Simulation summary

K₂TiS₃ (Cmcm, #63)
functional: r2SCAN meta-GGA
theoretical E_g: 1.42 eV

alpha-LiGaO₂ (R3̄m, #166)
functional: DD-r²SCANH with spin-orbit coupling
theoretical E_g: 7.52 eV
experiment: LiGaO2 (Pna21): band gap = 5.6 eV (powder, optical band gap)

NiPO₄ (Cmcm, #63)
functional: r²SCAN+U
atomic volume: 10.5 Å3/atom

Bi₂SnTe₄ (R3̄m, #166)
functional: DFT (PBE)
atomic volume: 35.2 Å3/atom